Relaxed structures from a DFT study of Hf on Sb's site in Sb2Se3 (Pnma)

They can include metastable forms and reference structures, such as a clean host or a free molecule. Learned potentials proposed many of the starting structures, and made any amorphous part.

A periodic cell (HfSb23Se36, charge +1), relaxed in r2SCAN+rVV10 with forces of up to 0.13 eV/Å left:
60
Lattice="0 0 -11.609 0 -11.9659 0 -12.0115 0 0" pbc="T T T"
Sb -4.245 -8.922 -11.214
Sb -4.252 -1.009 -11.209
Sb -4.256 -4.961 -11.144
Se -10.495 -5.008 -11.04
Se -10.725 -9.081 -10.831
Se -10.74 -0.949 -10.848
Se -6.579 -8.998 -10.077
Se -6.638 -4.979 -10.094
Se -6.595 -0.966 -10.074
Sb -11.764 -3.056 -9.661
Sb -11.748 -6.953 -9.633
Hf -0.099 -10.982 -9.533
Se -3.239 -10.962 -9.378
Se -3.438 -6.963 -9.367
Se -3.441 -2.983 -9.364
Se -9.674 -10.987 -8.26
Se -9.554 -6.948 -8.106
Se -9.571 -3.043 -8.112
Sb -5.609 -6.966 -7.796
Sb -5.614 -2.947 -7.793
Sb -5.472 -10.935 -7.702
Se -0.666 -9.091 -7.549
Se -0.673 -0.88 -7.528
Se -0.722 -4.995 -7.19
Sb -10.288 -9.066 -6.443
Se -4.418 -8.898 -6.352
Se -4.474 -4.951 -6.421
Sb -10.292 -0.96 -6.438
Se -4.417 -1 -6.36
Sb -10.306 -5.001 -6.239
Se -7.532 -10.997 -5.277
Sb -1.762 -6.939 -5.259
Sb -1.767 -3.018 -5.28
Sb -1.766 -10.954 -5.23
Se -7.584 -7.011 -5.197
Se -7.586 -3.021 -5.195
Se -11.347 -10.972 -4.364
Se -11.365 -7.059 -4.317
Se -11.373 -2.93 -4.338
Sb -6.404 -5.011 -3.872
Sb -6.425 -8.999 -3.832
Sb -6.428 -1.02 -3.828
Se -2.503 -4.968 -3.531
Se -2.493 -0.932 -3.454
Se -2.492 -9.017 -3.446
Se -8.575 -8.994 -2.221
Se -8.517 -4.989 -2.205
Se -8.58 -0.981 -2.22
Sb -0.225 -4.95 -1.974
Sb -0.263 -8.935 -1.91
Sb -0.266 -0.983 -1.924
Se -5.381 -10.969 -1.489
Se -5.361 -6.993 -1.48
Se -5.372 -2.972 -1.474
Se -1.52 -6.915 -0.691
Se -1.543 -2.998 -0.701
Sb -7.747 -10.98 -0.404
Se -1.442 -10.967 -0.443
Sb -7.74 -7.005 -0.413
Sb -7.752 -2.988 -0.406

A periodic cell (HfSb23Se36, charge -1), relaxed in r2SCAN+rVV10:
60
Lattice="0 0 -11.609 0 -11.9659 0 -12.0115 0 0" pbc="T T T"
Se -1.612 -10.547 -11.297
Se -10.503 -5.006 -11.093
Sb -4.22 -4.973 -11.136
Sb -4.297 -0.946 -11.084
Sb -4.316 -8.976 -11.008
Se -10.66 -0.932 -11.01
Se -10.452 -9.084 -10.933
Se -6.637 -4.95 -10.061
Se -6.697 -0.987 -10.071
Se -6.753 -8.927 -10.001
Sb -11.862 -6.957 -9.836
Sb -11.782 -2.977 -9.756
Hf -11.713 -10.965 -9.49
Se -3.498 -6.948 -9.278
Se -3.463 -2.943 -9.314
Se -3.685 -10.95 -9.175
Se -9.543 -6.935 -8.262
Se -9.529 -3.069 -8.293
Se -9.387 -10.986 -8.245
Sb -5.711 -6.914 -7.752
Sb -5.663 -2.938 -7.757
Se -0.56 -9.123 -7.668
Se -0.575 -0.874 -7.715
Sb -5.852 -10.903 -7.625
Se -0.71 -5.004 -7.358
Sb -10.215 -8.941 -6.518
Sb -10.231 -1.022 -6.521
Se -4.566 -8.922 -6.36
Sb -10.283 -5.035 -6.392
Se -4.516 -4.911 -6.386
Se -4.545 -0.919 -6.337
Sb -1.756 -10.96 -5.267
Sb -1.699 -3.131 -5.347
Sb -1.69 -7.071 -5.209
Se -7.612 -2.988 -5.164
Se -7.611 -10.979 -5.07
Se -7.584 -7 -5.142
Se -11.247 -11.02 -4.623
Se -11.235 -7.066 -4.512
Se -11.29 -2.973 -4.541
Sb -6.374 -8.981 -3.761
Sb -6.417 -4.989 -3.801
Sb -6.386 -1.019 -3.807
Se -2.433 -5.04 -3.585
Se -2.328 -9.105 -3.437
Se -2.318 -0.865 -3.446
Se -8.565 -8.939 -2.206
Se -8.564 -4.955 -2.22
Se -8.557 -0.973 -2.19
Sb -11.932 -0.821 -2.191
Sb -0.219 -4.911 -1.777
Sb -0.042 -9.674 -1.56
Se -5.365 -6.945 -1.46
Se -5.377 -10.919 -1.442
Se -5.373 -2.952 -1.434
Se -1.462 -2.822 -0.782
Se -1.543 -6.76 -0.568
Sb -7.774 -10.932 -0.411
Sb -7.75 -6.941 -0.404
Sb -7.754 -2.978 -0.362

A periodic cell (HfSb23Se36, atomic moments summing to 0.5 μB), relaxed in r2SCAN+rVV10 with forces of up to 0.15 eV/Å left:
60
Lattice="0 0 -11.609 0 -11.9659 0 -12.0115 0 0" pbc="T T T"
Sb -4.29 -0.961 -11.162
Sb -4.271 -8.963 -11.109
Se -10.498 -5.013 -11.067
Sb -4.274 -4.93 -11.146
Se -10.623 -0.997 -10.961
Se -10.475 -8.981 -10.888
Se -6.68 -8.933 -10.075
Se -6.649 -4.96 -10.09
Se -6.659 -0.979 -10.103
Sb -11.724 -3.014 -9.66
Sb -11.743 -6.952 -9.565
Hf -11.734 -10.981 -9.55
Se -3.465 -2.954 -9.357
Se -3.556 -10.935 -9.299
Se -3.451 -6.945 -9.338
Se -9.405 -10.985 -8.225
Se -9.516 -3.083 -8.168
Se -9.518 -6.904 -8.11
Sb -5.625 -6.933 -7.785
Sb -5.647 -2.924 -7.767
Sb -5.719 -10.911 -7.71
Se -0.566 -9.137 -7.679
Se -0.611 -0.842 -7.719
Se -0.68 -5.005 -7.278
Sb -10.28 -0.971 -6.513
Sb -10.259 -9.053 -6.42
Se -4.49 -8.93 -6.393
Se -4.486 -4.916 -6.415
Se -4.485 -0.932 -6.392
Sb -10.286 -5.01 -6.24
Sb -1.751 -3.126 -5.313
Sb -1.786 -10.95 -5.157
Se -7.561 -6.992 -5.182
Sb -1.747 -7.033 -5.208
Se -7.586 -2.985 -5.196
Se -7.575 -10.974 -5.147
Se -11.305 -10.997 -4.477
Se -11.305 -7.094 -4.427
Se -11.38 -2.905 -4.377
Sb -6.38 -8.974 -3.795
Sb -6.398 -4.99 -3.832
Sb -6.407 -1.012 -3.819
Se -2.46 -5.032 -3.558
Se -2.443 -9.038 -3.4
Se -2.472 -0.919 -3.43
Se -8.557 -8.958 -2.23
Se -8.55 -4.952 -2.249
Se -8.566 -0.973 -2.223
Sb -0.187 -1.048 -2.044
Sb -0.15 -4.955 -1.832
Sb -0.171 -9.007 -1.588
Se -5.377 -10.937 -1.478
Se -5.368 -6.944 -1.515
Se -5.377 -2.96 -1.474
Se -1.525 -2.988 -0.736
Se -1.519 -6.906 -0.644
Sb -7.767 -10.941 -0.421
Sb -7.736 -6.964 -0.433
Sb -7.773 -2.97 -0.422
Se -1.445 -10.714 -0.048

A periodic cell (HfSb23Se36, charge +2, atomic moments summing to 0.7 μB), relaxed in r2SCAN+rVV10:
60
Lattice="0 0 -11.609 0 -11.9659 0 -12.0115 0 0" pbc="T T T"
Sb -4.249 -8.905 -11.234
Sb -4.256 -1.011 -11.23
Sb -4.246 -4.956 -11.134
Se -10.489 -5.002 -11.006
Se -10.768 -9.117 -10.793
Se -10.767 -0.889 -10.797
Se -6.567 -8.998 -10.076
Se -6.631 -4.971 -10.089
Se -6.58 -0.954 -10.072
Sb -11.788 -3.038 -9.659
Sb -11.784 -6.951 -9.636
Hf -0.237 -10.968 -9.521
Se -3.192 -10.96 -9.381
Se -3.439 -6.962 -9.369
Se -3.434 -2.98 -9.369
Se -9.748 -10.982 -8.275
Se -9.574 -6.96 -8.103
Se -9.579 -3.02 -8.109
Sb -5.61 -6.964 -7.796
Sb -5.608 -2.945 -7.796
Sb -5.458 -10.929 -7.668
Se -0.713 -9.078 -7.53
Se -0.712 -0.892 -7.515
Se -0.74 -4.994 -7.198
Sb -10.328 -0.956 -6.451
Sb -10.335 -9.037 -6.449
Se -4.473 -4.95 -6.419
Se -4.413 -8.883 -6.336
Se -4.408 -1.005 -6.348
Sb -10.326 -4.987 -6.247
Se -7.531 -10.999 -5.308
Sb -1.763 -6.938 -5.255
Sb -1.773 -3.03 -5.274
Sb -1.775 -10.962 -5.214
Se -7.59 -7.007 -5.207
Se -7.589 -3.026 -5.208
Se -11.353 -10.975 -4.335
Se -11.347 -7.061 -4.325
Se -11.364 -2.931 -4.338
Sb -6.402 -5.006 -3.896
Sb -6.431 -8.994 -3.844
Sb -6.433 -1.02 -3.84
Se -2.482 -4.985 -3.513
Se -2.485 -9.019 -3.436
Se -2.484 -0.959 -3.446
Se -8.581 -8.99 -2.222
Se -8.508 -4.986 -2.204
Se -8.581 -0.977 -2.227
Sb -0.26 -8.964 -1.92
Sb -0.209 -4.971 -1.949
Sb -0.261 -0.999 -1.94
Se -5.38 -10.969 -1.497
Se -5.349 -6.998 -1.479
Se -5.354 -2.966 -1.478
Se -1.507 -6.933 -0.683
Se -1.523 -3.009 -0.688
Se -1.464 -10.979 -0.481
Sb -7.746 -10.978 -0.413
Sb -7.731 -7.004 -0.419
Sb -7.736 -2.986 -0.415

A periodic cell (HfSb23Se36, charge +1), relaxed in r2SCAN+rVV10 with forces of up to 0.11 eV/Å left:
60
Lattice="0 0 -11.609 0 -11.9659 0 -12.0115 0 0" pbc="T T T"
Sb -4.4 -9.039 -11.262
Sb -4.315 -4.963 -11.154
Sb -4.42 -0.908 -11.239
Se -10.269 -9.269 -11.087
Se -10.314 -0.82 -11.063
Se -10.454 -5.015 -10.946
Se -6.826 -9.081 -10.218
Se -6.845 -0.882 -10.206
Se -6.711 -4.986 -10.137
Sb -11.617 -10.995 -9.587
Sb -11.538 -6.963 -9.492
Sb -11.541 -3.041 -9.51
Se -3.55 -10.96 -9.407
Se -3.56 -7.021 -9.423
Se -3.584 -2.934 -9.399
Se -9.494 -10.988 -7.997
Se -9.358 -7.046 -8.04
Se -9.375 -2.97 -8.04
Sb -5.648 -6.963 -7.77
Sb -5.658 -10.936 -7.721
Sb -5.678 -2.97 -7.737
Se -0.47 -5.024 -7.593
Se -0.587 -8.963 -7.285
Se -0.593 -1.021 -7.297
Se -4.473 -8.945 -6.407
Se -4.495 -4.955 -6.437
Se -4.484 -0.962 -6.407
Sb -10.168 -5.015 -6.265
Sb -10.216 -8.999 -6.182
Sb -10.228 -1.024 -6.186
Sb -1.689 -10.957 -5.453
Sb -1.735 -6.999 -5.3
Sb -1.754 -2.949 -5.285
Se -7.559 -10.982 -5.178
Se -7.567 -7.024 -5.12
Se -7.568 -2.97 -5.119
Se -11.331 -6.93 -4.363
Se -11.337 -3.067 -4.378
Se -11.341 -10.978 -4.348
Sb -6.419 -5.004 -3.774
Sb -6.426 -9.025 -3.719
Sb -6.427 -0.972 -3.725
Se -2.468 -8.955 -3.588
Se -2.471 -0.999 -3.585
Se -2.492 -4.979 -3.51
Se -8.611 -4.991 -2.261
Se -8.595 -9.091 -2.167
Se -8.6 -0.886 -2.156
Sb -0.3 -8.954 -1.981
Sb -0.293 -0.967 -1.967
Sb -0.329 -4.958 -1.915
Se -5.448 -6.981 -1.514
Se -5.453 -2.986 -1.516
Se -5.667 -10.964 -1.391
Se -1.541 -10.943 -0.694
Se -1.484 -6.991 -0.599
Se -1.486 -2.918 -0.603
Sb -7.827 -3.013 -0.453
Sb -7.821 -6.991 -0.445
Hf -8.105 -10.981 -0.211

A periodic cell (HfSb23Se36, charge -1), relaxed in r2SCAN+rVV10:
60
Lattice="0 0 -11.609 0 -11.9659 0 -12.0115 0 0" pbc="T T T"
Sb -4.331 -9.095 -11.311
Sb -4.338 -0.923 -11.275
Se -10.234 -5 -11.247
Sb -4.244 -4.998 -11.163
Se -10.092 -9.265 -11.121
Se -10.105 -0.786 -11.063
Se -6.765 -9.102 -10.265
Se -6.777 -0.919 -10.251
Se -6.653 -5.016 -10.17
Sb -11.492 -10.98 -9.755
Sb -11.771 -6.49 -9.732
Sb -11.755 -3.517 -9.692
Se -3.526 -10.985 -9.411
Se -3.522 -7.051 -9.433
Se -3.562 -2.964 -9.403
Se -9.625 -6.827 -7.992
Se -9.615 -3.124 -7.988
Se -9.487 -10.931 -7.931
Sb -5.652 -10.961 -7.754
Sb -5.649 -6.993 -7.821
Sb -5.694 -2.986 -7.779
Se -0.719 -8.906 -7.208
Se -0.705 -0.993 -7.236
Se -0.755 -4.955 -6.912
Se -4.44 -8.969 -6.458
Se -4.482 -4.978 -6.495
Se -4.452 -0.989 -6.464
Sb -10.327 -8.904 -6.24
Sb -10.332 -1.007 -6.237
Sb -10.279 -4.967 -6.092
Sb -1.735 -10.923 -5.374
Sb -1.805 -2.926 -5.252
Se -7.497 -11.022 -5.189
Se -7.501 -7.071 -5.171
Sb -1.816 -6.959 -5.247
Se -7.507 -2.993 -5.163
Se -11.37 -10.945 -4.297
Se -11.457 -7.005 -4.158
Se -11.436 -2.899 -4.174
Sb -6.333 -5.041 -3.855
Sb -6.339 -9.06 -3.77
Sb -6.337 -1.006 -3.763
Se -2.607 -4.935 -3.457
Se -2.52 -9.021 -3.427
Se -2.527 -0.887 -3.422
Se -8.509 -5.017 -2.339
Se -8.512 -9.111 -2.226
Se -8.517 -0.925 -2.215
Sb -0.32 -8.975 -1.979
Sb -0.367 -4.936 -2.032
Sb -0.334 -0.932 -1.96
Se -5.344 -7.005 -1.561
Se -5.345 -3.023 -1.557
Se -5.606 -10.998 -1.412
Se -1.48 -6.927 -0.599
Se -1.474 -2.952 -0.562
Se -1.467 -10.928 -0.477
Sb -7.732 -7.031 -0.512
Sb -7.732 -3.023 -0.519
Hf -8.11 -11.005 -0.239

A periodic cell (HfSb23Se36, charge +1), relaxed in r2SCAN+rVV10 with forces of up to 0.13 eV/Å left:
60
Lattice="0 0 -11.609 0 -11.9659 0 -12.0115 0 0" pbc="T T T"
Se -10.149 -9.452 -11.173
Sb -4.321 -8.951 -11.248
Sb -4.298 -4.904 -11.167
Sb -4.402 -0.858 -11.242
Se -10.398 -1.023 -10.998
Se -10.464 -5.035 -10.922
Se -6.756 -9.033 -10.243
Se -6.837 -0.835 -10.228
Se -6.694 -4.943 -10.148
Sb -11.568 -11.042 -9.608
Sb -11.596 -3.033 -9.578
Se -3.516 -10.93 -9.411
Se -3.53 -6.964 -9.424
Sb -11.575 -6.933 -9.398
Se -3.57 -2.885 -9.401
Se -9.466 -11.036 -7.993
Se -9.361 -7.099 -8.03
Se -9.428 -3.025 -8.037
Sb -5.633 -6.927 -7.762
Sb -5.631 -10.906 -7.742
Sb -5.669 -2.936 -7.744
Se -0.489 -5.139 -7.513
Se -0.584 -9.016 -7.252
Se -0.594 -1.05 -7.287
Se -4.436 -8.909 -6.434
Se -4.469 -4.915 -6.449
Se -4.477 -0.93 -6.4
Sb -10.212 -9.065 -6.161
Sb -10.162 -5.051 -6.243
Sb -10.228 -1.087 -6.204
Sb -1.686 -11.01 -5.418
Sb -1.707 -7.051 -5.298
Sb -1.751 -2.997 -5.25
Se -7.532 -10.927 -5.189
Se -7.522 -6.972 -5.159
Se -7.555 -2.941 -5.134
Se -11.323 -3.119 -4.382
Se -11.338 -11.033 -4.309
Se -11.32 -7.001 -4.312
Sb -6.367 -8.967 -3.767
Sb -6.391 -4.957 -3.789
Sb -6.436 -0.928 -3.731
Se -2.459 -9.011 -3.563
Se -2.457 -1.053 -3.552
Se -2.479 -5.018 -3.495
Se -8.588 -4.966 -2.271
Se -8.524 -9.028 -2.215
Se -8.606 -0.844 -2.14
Sb -0.275 -9.011 -2.003
Sb -0.315 -5.015 -1.894
Sb -0.273 -1.02 -1.925
Se -5.539 -10.893 -1.466
Se -5.408 -6.939 -1.512
Se -5.439 -2.948 -1.526
Se -1.506 -11 -0.67
Se -1.455 -7.045 -0.597
Se -1.498 -2.975 -0.582
Sb -7.795 -6.973 -0.464
Sb -7.81 -3.009 -0.452
Hf -7.937 -10.926 -0.295

A periodic cell (HfSb23Se36, charge +1), relaxed in r2SCAN+rVV10 with forces of up to 0.11 eV/Å left:
60
Lattice="0 0 -11.609 0 -11.9659 0 -12.0115 0 0" pbc="T T T"
Sb -4.352 -9.002 -11.255
Sb -4.396 -0.875 -11.228
Se -10.196 -9.356 -11.111
Sb -4.292 -4.919 -11.142
Se -10.342 -0.917 -11.019
Se -10.444 -5.014 -10.925
Se -6.773 -9.048 -10.209
Se -6.83 -0.853 -10.205
Se -6.685 -4.955 -10.119
Sb -11.584 -11.013 -9.582
Sb -11.537 -3.014 -9.543
Se -3.522 -10.943 -9.395
Se -3.525 -6.986 -9.418
Sb -11.547 -6.93 -9.434
Se -3.564 -2.893 -9.384
Se -9.471 -11.013 -7.982
Se -9.347 -7.067 -8.023
Se -9.384 -2.99 -8.023
Sb -5.62 -6.933 -7.784
Sb -5.634 -10.916 -7.718
Sb -5.663 -2.948 -7.72
Se -0.469 -5.078 -7.55
Se -0.578 -8.986 -7.258
Se -0.58 -1.037 -7.278
Se -4.45 -8.924 -6.415
Se -4.477 -4.924 -6.431
Se -4.472 -0.941 -6.38
Sb -10.205 -9.031 -6.158
Sb -10.158 -5.04 -6.245
Sb -10.216 -1.056 -6.18
Sb -1.679 -10.982 -5.432
Sb -1.716 -7.018 -5.296
Sb -1.746 -2.967 -5.257
Se -7.537 -10.947 -5.171
Se -7.545 -6.99 -5.121
Se -7.546 -2.947 -5.109
Se -11.325 -3.091 -4.368
Se -11.334 -10.998 -4.317
Se -11.32 -6.962 -4.333
Sb -6.4 -4.98 -3.762
Sb -6.39 -8.984 -3.732
Sb -6.411 -0.943 -3.726
Se -2.454 -8.978 -3.572
Se -2.457 -1.023 -3.557
Se -2.482 -4.994 -3.493
Se -8.542 -9.05 -2.163
Se -8.589 -4.967 -2.25
Se -8.584 -0.856 -2.137
Sb -0.283 -8.976 -1.986
Sb -0.317 -4.981 -1.902
Sb -0.278 -0.988 -1.939
Se -5.418 -6.95 -1.494
Se -5.434 -2.957 -1.512
Se -5.608 -10.921 -1.403
Se -1.514 -10.964 -0.671
Se -1.463 -7.012 -0.588
Se -1.481 -2.943 -0.582
Sb -7.796 -6.964 -0.43
Sb -7.805 -2.983 -0.445
Hf -8.027 -10.954 -0.225

A periodic cell (HfSb23Se36, charge -1), relaxed in r2SCAN+rVV10:
60
Lattice="0 0 -11.609 0 -11.9659 0 -12.0115 0 0" pbc="T T T"
Sb -4.217 -8.781 -11.253
Sb -4.328 -0.766 -11.283
Sb -4.32 -4.756 -11.235
Se -10.45 -1.408 -11.034
Se -10.539 -5.377 -10.909
Se -6.687 -8.942 -10.308
Se -6.816 -0.715 -10.32
Se -6.69 -4.85 -10.138
Sb -11.618 -10.557 -9.78
Sb -11.695 -3.286 -9.775
Se -3.493 -10.831 -9.433
Sb -11.912 -7.402 -9.425
Se -3.51 -6.849 -9.434
Se -3.575 -2.768 -9.417
Se -9.553 -10.95 -8
Se -9.639 -7.185 -8.039
Se -9.564 -3.126 -8.036
Sb -5.637 -10.806 -7.782
Sb -5.675 -6.817 -7.847
Sb -5.698 -2.842 -7.786
Se -0.734 -1.079 -7.212
Se -0.735 -5.068 -7.149
Se -0.708 -9.047 -7.048
Se -4.417 -8.805 -6.525
Se -4.484 -4.817 -6.516
Se -4.464 -0.831 -6.442
Sb -10.34 -1.111 -6.298
Sb -10.333 -5.08 -6.239
Sb -10.268 -9.092 -6.138
Sb -1.779 -7.048 -5.262
Sb -1.741 -3.072 -5.259
Sb -1.766 -11.183 -5.248
Se -7.453 -10.832 -5.203
Se -7.495 -6.864 -5.241
Se -7.543 -2.837 -5.173
Se -11.38 -11.101 -4.208
Se -11.427 -7.021 -4.161
Se -11.344 -3.089 -4.248
Sb -6.228 -8.825 -3.91
Sb -6.407 -4.845 -3.811
Sb -6.324 -0.871 -3.79
Se -2.547 -9.069 -3.49
Se -2.533 -5.034 -3.418
Se -2.471 -1.1 -3.404
Se -8.36 -8.894 -2.338
Se -8.604 -4.874 -2.298
Se -8.499 -0.75 -2.179
Sb -0.332 -9.068 -2.098
Sb -0.326 -5.089 -1.901
Sb -0.21 -1.086 -1.804
Se -5.273 -10.797 -1.649
Se -5.392 -2.863 -1.561
Se -5.348 -6.796 -1.533
Se -1.477 -7.122 -0.571
Se -1.455 -10.986 -0.541
Hf -7.596 -10.796 -0.473
Sb -7.768 -6.875 -0.526
Se -1.534 -3.052 -0.538
Sb -7.861 -2.829 -0.488
Se -9.963 -9.807 -0.017

A periodic cell (HfSb23Se36, charge -1), relaxed in r2SCAN+rVV10:
60
Lattice="0 0 -11.609 0 -11.9659 0 -12.0115 0 0" pbc="T T T"
Se -9.929 -9.773 -11.598
Sb -4.33 -0.937 -11.269
Sb -4.205 -8.954 -11.232
Sb -4.312 -4.92 -11.225
Se -10.434 -1.3 -11.014
Se -10.524 -5.267 -10.894
Se -6.675 -9.069 -10.292
Se -6.809 -0.842 -10.298
Se -6.682 -4.981 -10.134
Sb -11.624 -10.497 -9.781
Sb -11.68 -3.184 -9.751
Se -3.482 -10.966 -9.421
Sb -11.892 -7.314 -9.409
Se -3.5 -6.978 -9.427
Se -3.564 -2.901 -9.401
Se -9.541 -10.867 -7.987
Se -9.617 -7.104 -8.038
Se -9.556 -3.025 -8.017
Sb -5.62 -10.92 -7.766
Sb -5.652 -6.932 -7.819
Sb -5.682 -2.951 -7.765
Se -0.71 -0.99 -7.192
Se -0.714 -4.985 -7.143
Se -0.686 -8.95 -7.034
Se -4.39 -8.923 -6.512
Se -4.46 -4.928 -6.5
Se -4.449 -0.949 -6.425
Sb -10.317 -0.988 -6.273
Sb -10.315 -4.966 -6.222
Sb -10.24 -8.989 -6.139
Sb -1.756 -6.946 -5.25
Sb -1.754 -11.077 -5.227
Se -7.439 -10.944 -5.193
Se -7.468 -6.983 -5.223
Sb -1.731 -2.968 -5.248
Se -7.531 -2.949 -5.155
Se -11.37 -11.007 -4.196
Se -11.334 -3.003 -4.237
Se -11.412 -6.927 -4.146
Sb -6.195 -8.949 -3.899
Sb -6.39 -4.957 -3.795
Sb -6.323 -0.977 -3.769
Se -2.52 -8.991 -3.465
Se -2.528 -4.941 -3.407
Se -2.452 -1.013 -3.39
Se -8.332 -9.023 -2.342
Se -8.59 -4.996 -2.287
Se -8.503 -0.873 -2.166
Sb -0.304 -8.969 -2.073
Sb -0.321 -5.005 -1.89
Sb -0.193 -1.008 -1.781
Se -5.297 -10.916 -1.609
Se -5.342 -6.923 -1.518
Se -5.419 -2.984 -1.528
Se -1.465 -7.03 -0.562
Se -1.439 -10.881 -0.526
Sb -7.761 -7.028 -0.518
Sb -7.877 -2.979 -0.458
Se -1.532 -2.958 -0.52
Hf -7.632 -10.933 -0.446

A periodic cell (HfSb23Se36, charge +1), relaxed in r2SCAN+rVV10:
60
Lattice="0 0 -11.609 0 -11.9659 0 -12.0115 0 0" pbc="T T T"
Sb -4.376 -9.04 -11.266
Sb -4.313 -4.97 -11.162
Sb -4.415 -0.92 -11.249
Se -10.21 -9.34 -11.124
Se -10.348 -0.883 -11.036
Se -10.465 -4.99 -10.934
Se -6.803 -9.089 -10.232
Se -6.842 -0.89 -10.218
Se -6.708 -4.994 -10.142
Sb -11.604 -10.986 -9.599
Sb -11.553 -2.994 -9.547
Se -3.536 -10.975 -9.413
Se -3.55 -7.027 -9.428
Sb -11.574 -6.894 -9.43
Se -3.582 -2.938 -9.404
Se -9.493 -10.985 -7.992
Se -9.372 -7.039 -8.03
Se -9.402 -2.954 -8.028
Sb -5.644 -6.972 -7.778
Sb -5.647 -10.946 -7.74
Sb -5.679 -2.982 -7.749
Se -0.493 -5.037 -7.57
Se -0.599 -8.951 -7.269
Se -0.612 -1.01 -7.281
Se -4.46 -8.955 -6.424
Se -4.491 -4.964 -6.446
Se -4.489 -0.976 -6.408
Sb -10.182 -4.987 -6.256
Sb -10.227 -8.99 -6.173
Sb -10.247 -1.006 -6.184
Sb -1.699 -10.938 -5.441
Sb -1.744 -6.977 -5.283
Sb -1.778 -2.928 -5.269
Se -7.553 -10.983 -5.188
Se -7.556 -7.03 -5.138
Se -7.574 -2.985 -5.128
Se -11.356 -3.063 -4.376
Se -11.356 -10.966 -4.323
Se -11.343 -6.932 -4.341
Sb -6.416 -5.01 -3.788
Sb -6.401 -9.027 -3.746
Sb -6.441 -0.978 -3.736
Se -2.464 -8.946 -3.572
Se -2.478 -0.988 -3.566
Se -2.506 -4.965 -3.49
Se -8.608 -5.005 -2.268
Se -8.564 -9.09 -2.189
Se -8.607 -0.892 -2.154
Sb -0.289 -8.947 -1.98
Sb -0.294 -0.962 -1.954
Sb -0.335 -4.951 -1.905
Se -5.438 -6.99 -1.514
Se -5.452 -2.997 -1.522
Se -5.638 -10.966 -1.418
Se -1.528 -10.94 -0.68
Se -1.473 -6.985 -0.589
Se -1.496 -2.911 -0.59
Sb -7.817 -7.01 -0.455
Sb -7.824 -3.037 -0.456
Hf -8.066 -10.987 -0.236

A periodic cell (HfSb47Se72, charge +1), relaxed in r2SCAN+rVV10:
120
Lattice="0 11.9659 11.609 0 11.9659 -11.609 -12.0115 0 11.609" pbc="T T T"
Se -0.645 10.953 -7.335
Se -0.674 14.935 -7.244
Sb -1.718 12.958 -5.427
Sb -1.805 8.982 -5.252
Sb -6.357 10.984 -3.783
Se -2.555 6.951 -3.541
Se -2.523 10.893 -3.54
Se -2.548 14.874 -3.538
Se -8.526 10.992 -2.23
Sb -0.343 14.872 -2.057
Sb -0.344 2.986 -1.958
Sb -0.399 6.948 -1.961
Sb -0.346 10.897 -1.91
Sb -0.385 18.884 -1.941
Se -5.373 8.998 -1.467
Se -5.352 12.982 -1.472
Se -5.383 16.975 -1.499
Se -1.569 4.967 -0.619
Se -1.572 8.921 -0.584
Se -1.529 12.864 -0.633
Se -1.469 16.831 -0.603
Se -1.565 20.941 -0.605
Sb -7.747 8.982 -0.411
Sb -7.744 12.979 -0.438
Sb -4.257 15.024 0.433
Sb -4.294 19.047 0.431
Sb -4.295 6.998 0.46
Sb -4.252 10.998 0.483
Se -10.475 11.032 0.599
Se -6.675 6.985 1.516
Se -6.638 10.993 1.539
Se -6.629 15 1.512
Sb -11.686 12.977 1.983
Se -3.544 4.952 2.239
Se -3.493 17.051 2.224
Se -3.608 21.078 2.179
Se -3.49 8.981 2.291
Se -3.454 12.998 2.256
Se -9.47 9.004 3.504
Se -9.502 12.989 3.54
Se -9.52 16.914 3.587
Sb -5.675 9.008 3.812
Sb -5.632 12.994 3.798
Sb -5.664 17.001 3.795
Sb -5.679 5.003 3.875
Sb -5.702 20.978 3.863
Se -0.544 18.834 4.059
Se -0.63 14.916 4.332
Se -0.679 6.912 4.375
Se -0.66 10.918 4.368
Se -4.461 15.027 5.143
Se -4.479 19.03 5.143
Se -4.471 2.98 5.194
Se -4.505 6.969 5.186
Se -4.515 10.992 5.22
Se -4.475 22.971 5.179
Sb -10.215 6.999 5.31
Sb -10.265 10.959 5.311
Sb -10.281 14.918 5.397
Sb -10.306 18.897 5.415
Sb -1.742 12.898 6.22
Sb -1.79 4.972 6.325
Sb -1.78 8.947 6.301
Sb -1.746 16.831 6.256
Se -7.551 4.987 6.443
Se -7.56 13.043 6.4
Se -7.537 17.01 6.408
Se -7.552 20.981 6.444
Se -7.527 1.009 6.452
Se -7.595 9.014 6.469
Se -11.351 4.996 7.245
Se -11.35 8.878 7.171
Se -11.382 12.892 7.298
Se -11.417 16.899 7.379
Sb -6.335 15.015 7.74
Sb -6.365 3.009 7.836
Sb -6.411 7.013 7.813
Sb -6.46 11.053 7.831
Sb -6.376 18.983 7.801
Se -2.52 14.959 8.042
Se -2.58 6.947 8.123
Se -2.547 10.957 8.069
Se -8.471 14.962 9.34
Se -8.549 2.99 9.368
Se -8.589 6.967 9.356
Se -8.554 19.004 9.352
Se -8.605 11.151 9.476
Sb -0.372 10.943 9.636
Se -5.43 13.062 10.032
Se -5.452 9.026 10.064
Se -5.389 17.005 10.115
Se -1.55 12.976 10.969
Sb -7.824 8.999 11.144
Sb -7.79 16.98 11.123
Sb -7.759 5.001 11.177
Hf -7.768 13.069 11.188
Sb -4.434 11.096 11.945
Se -10.076 14.332 11.954
Sb -4.301 14.975 12.016
Se -10.492 2.999 12.221
Se -10.507 6.928 12.265
Se -10.509 10.752 12.266
Se -10.515 18.981 12.258
Se -6.886 11.153 12.929
Se -6.746 14.894 12.956
Se -6.692 7.045 13.068
Sb -11.676 4.952 13.613
Sb -11.5 12.838 13.553
Sb -11.672 21.012 13.556
Sb -11.718 8.847 13.676
Se -3.565 12.976 13.817
Sb -11.606 17.094 13.814
Se -9.378 16.851 15.146
Se -9.539 8.905 15.224
Se -9.453 12.86 15.249
Sb -5.687 12.989 15.492
Sb -10.288 10.911 17.049
Sb -10.272 14.915 17.034
Se -11.381 12.947 18.92
Se -11.412 8.92 18.966
